According to rVV10, triclinic C<sub>10</sub>H<sub>4</sub>Cl<sub>2</sub>N<sub>2</sub>S (P-1, #2) (P = 3 GPa) has a V/N of 10.9 Å3/atom. In experiments on C10H4Cl2N2S (P-1) at ambient pressure, the volume is 13.25 Å³/atom (299 K, diffraction).
At the PBEsol level, Mg3WNi12 (P4/mmm) shows a formation energy per atom of -0.09 eV per atom.